Computed values

YAl2N3 (yttrium aluminum nitride) (Cmc2_1, #36)
functional: DFT-PBE
theoretical minimum direct energy gap: 2.466 eV

lithium thiogallate (LiGaS2) (R3m, #160), (11-20) face, d_slab = 5.4 Å
functional: HSE06@PBE
theoretical minimum direct energy gap: 3.476 eV
experiment: bulk LiGaS2 (Pna21): band gap = 4.15 eV

MoSeTe (Pnma)
functional: hybrid DFT (HSE06)
theoretical minimum direct energy gap: 1.474 eV

ordered Hf0.5Zr0.5S2 (C2/m, #12), nanosheet, 2-layer-thick film
functional: HSE06@PBE
theoretical minimum direct energy gap: 2.135 eV

indium monotelluride (InTe) (C2/m, #12), (010) face, d_slab = 8.9 Å
functional: HSEsol
theoretical minimum direct energy gap: 1.157 eV
experiment: bulk InTe (tetragonal TlSe-type, I4/mcm): band gap = 0.4 eV (77 K, scanning tunnelling spectroscopy)

rutile (titanium dioxide), (110) face, d_slab = 9.6 Å
functional: hybrid DFT (HSE06)
theoretical minimum direct energy gap: 2.977 eV
experiment: bulk TiO2 (rutile, P42/mnm): smallest direct gap = 3.2 eV

Janus SnSSe (P3m1, #156)
functional: PBE0@PBE
theoretical minimum direct energy gap: 2.835 eV

monoclinic AlGaO3 (C2/m)
functional: DFT-PBE
theoretical minimum direct energy gap: 3.599 eV
experiment: AlGaO3 (alloy, R-3c): band gap = 6.45 eV (film, XPS energy-loss onset)

AgBiAsCl (R3m, #160)
functional: DFT (LDA)
theoretical minimum direct energy gap: 0.885 eV

alpha-germanium selenide (Pnma, #62)
functional: GLLB-SC
theoretical minimum direct energy gap: 1.491 eV
experiment: smallest direct gap = 1.15 eV (single crystal, room-temperature absorption)

NaCl-type barium sulfide(110), d_slab = 6.8 Å
functional: hybrid DFT (HSE06)
theoretical minimum direct energy gap: 2.003 eV
experiment: bulk BaS (NaCl type, Fm-3m): smallest direct gap = 3.94 eV (single crystal, 2 K, direct gap at X point)

ordered GaTe0.5Se0.5 (R3m, #160), nanosheet, 3-layer-thick film
functional: PW91
theoretical minimum direct energy gap: 0.641 eV
experiment: GaTe0.5Se0.5 (alloy, monoclinic, C2/m): band gap = 1.8 eV (nanostructure, photoluminescence)

Sb2Se2Te (R-3m, #166)
functional: PBE+D4
remark: doubtful: the gap is so narrow that the bands may be crossed or inverted
theoretical minimum direct energy gap: 0.137 eV

rh-indium oxide(0001), d_slab = 9.8 Å
functional: PBE0@PBE
theoretical minimum direct energy gap: 3.391 eV
experiment: bulk In2O3 (cubic bixbyite, Ia-3): band gap = 2.9 eV

Si3GeSn2 (Imm2, #44)
functional: DFT-PBEsol
remark: doubtful: the gap is so narrow that the bands may be crossed or inverted
theoretical minimum direct energy gap: 0.153 eV

anhydrite (CaSO4) (Cmcm), (100) surface, 10.5 Å film
functional: PBEsol0
theoretical minimum direct energy gap: 8.244 eV

Rb2LiRhCl6 (rubidium lithium rhodium chloride) (P-3m1, #164)
functional: PBE0@PBE
theoretical minimum direct energy gap: 4.149 eV

Ga2SeS (P3m1), sheet, 1 layer
functional: hybrid DFT (HSE06)
theoretical minimum direct energy gap: 3.304 eV

CdScInO4 (R3m)
functional: HSE06+D3(BJ)
theoretical minimum direct energy gap: 2.585 eV

CdZrCSe(11-20) (P3m1, #156), d_slab = 6.0 Å
functional: DFT (r2SCAN)
theoretical minimum direct energy gap: 1.395 eV

antifluorite dicalcium silicide
functional: r2SCAN+D3(BJ)
theoretical minimum direct energy gap: 0.798 eV
experiment: Ca2Si (Pnma): band gap = 0.9 eV (298 K)

ScNbP2Br2 (Pm), sheet, 3 layers
functional: HSE03
theoretical minimum direct energy gap: 1.284 eV

AgGaAsBr(010) (Cc, #9), d_slab = 4.2 Å
functional: DFT-PBEsol
theoretical minimum direct energy gap: 2.143 eV

chalcopyrite copper aluminum ditelluride(110), d_slab = 8.6 Å
functional: DFT-PBE
theoretical minimum direct energy gap: 1.282 eV
experiment: bulk CuAlTe2 (chalcopyrite, I-42d): band gap = 2.06 eV (300 K)